Q: What does optB88-vdW give for ordered Si0.5Ge0.5 in P2/c?
A: The DOS within ~0.2 eV of EF is 0.394 states/eV per atom.

Task: estimate the PBEsol result for HfPtNi2Si4 in Pm.
Answer: DOS within ~0.2 eV of EF 0.366 states/eV per atom

When unstrained GaP0.5As0.5 (alloy, F-43m) is measured, the band gap is 2.0 eV (300 K).
Q: What does PBEsol give for CuAu-ordered GaP0.5As0.5 (-1% biaxial strain in the (100) plane)?
A: The computed band gap is 1.1 eV.

Q: What does r2SCAN+rVV10 give for TaMoSe4 in P2/m (at 0.5 GPa)?
A: The DOS within ~0.2 eV of EF is 0.513 states/eV per atom.

Task: estimate the PBEsol result for a sheet of WReSe4 (on the lattice of WReS4).
Answer: computed band gap 0.0 eV

Task: estimate the r2SCAN result for Cu in Fm-3m.
Answer: DOS within ~0.2 eV of EF 0.276 states/eV per atom and average electron speed at the Fermi level 11.79 10⁵ m/s

Task: estimate the HSE06 result for a sheet of CuInP2Se6 (+2% uniaxial strain along a shortest lattice vector).
Answer: computed band gap 1.5 eV

Q: What does AM05 give for AuAlSb4O12 in P2/m (+1.6% biaxial strain in the (010) plane, other dimensions held) (remark: doubtful)?
A: The DOS within ~0.4 eV of EF is 0.100 states/eV per atom.

Task: estimate the GLLB-SC result for SiO2 in P6222 (+2% uniaxial strain along [0001], other dimensions held) (remark: doubtful).
Answer: orientationally averaged effective hole mass (harmonic average) 3.971 m₀

Q: What does PBE give for LaTaO4 in Cmc21?
A: The formation enthalpy is -3.3 eV atom⁻¹.

Q: What does PBEsol give for In5GaP6 in P-4m2 (+2% uniaxial strain along [001], other dimensions held)?
A: The computed smallest direct gap is 0.510 eV.

Q: What does WC give for LaAgO3 in Pm-3m?
A: The formation enthalpy is -1.6 eV atom⁻¹.

Task: estimate the rSCAN result for Sn3Se2Te in P-3m1 (+1.5% biaxial strain in the (0001) plane).
Answer: mean atomic volume 29 Å^3/atom

Q: What does PET-OMAD-S (machine-learned potential) give for ordered Mg0.2Cd0.8Ag in P4/mmm (-2% biaxial strain in the (110) plane)?
A: The E_strained − E_unstrained is 7.631 meV atom⁻¹ and the mean in-plane normal stress in the tension-positive convention is -3.593 GPa.

Task: estimate the PBE+D3 result for SbB3N4 in Imm2 (remark: doubtful: it includes the strain energy of another functional's geometry).
Answer: formation enthalpy 0.0 eV atom⁻¹

Task: estimate the PBEsol0 result for InGa4Sb5 in I-4.
Answer: computed smallest direct gap 1.266 eV

Q: What does HSE06 give for Li12Au4SO11 in Amm2?
A: The computed smallest direct gap is 3.021 eV.

Experimentally, unstrained GeS (orthorhombic, Pnma) has a band gap of 1.65 eV (direct).
Q: What does GW (G₀W₀@PBE) give for GeS in R3m (-1.5% biaxial strain in the (0001) plane) (remark: doubtful: the gap is so narrow that the bands may be crossed or inverted)?
A: The computed band gap is 0.1 eV.

Measurements on unstrained HfN (Fm-3m) find a C11 of 679 GPa (295 K, neutron scattering). Measurements on unstrained HfN (rock salt, Fm-3m) find a shear modulus of 174 GPa, a Young's modulus of 498 GPa (orientation average from single-crystal elastic constants) and a C12 of 119 GPa.
Q: What does LDA give for rock salt HfN in Fm-3m (on the lattice of ScN)?
A: The DOS within ~0.2 eV of EF is 0.278 states/eV per atom, the average electron speed at the Fermi level is 11.77 10⁵ m/s, the Voigt–Reuss–Hill shear modulus is 187.6 GPa, the Young's modulus E in the Hill approximation is 474.8 GPa, the second-order elastic constant C11 is 756.2 GPa and the second-order elastic constant C12 is 128.1 GPa.

Q: What does PBEsol give for an isolated sheet of ordered WSe1.75S0.25 (remark: doubtful)?
A: The ionization potential is 5.1 eV.

Task: estimate the LDA result for SeBr in Aea2 (at 2 GPa).
Answer: effective mass of electrons 0.31 m₀

Task: estimate the rev-vdW-DF2 result for Ge2SbBiTe5 in P3m1.
Answer: effective mass of electrons 0.09 m₀

Q: What does PBE give for ordered Ta0.8Nb0.2C in R-3m?
A: The lattice constant a is 3.168 Å, the c-axis length is 38.79 Å, the theoretical density is 12.96 g/cm³, the average nearest-neighbor distance is 2.236 Å, the smallest first-neighbour distance of tantalum is 2.228 Å and the longest Ta–X distance (X = first-shell neighbor) is 2.243 Å.

Task: estimate the PET-MAD-S 1.6 (machine-learned potential) result for RuCoPtSi6 in P3m1 (+0.75% shear strain between [1-100] and [0001]).
Answer: E_strained − E_unstrained 0.100 meV atom⁻¹ and shearing stress 0.346 GPa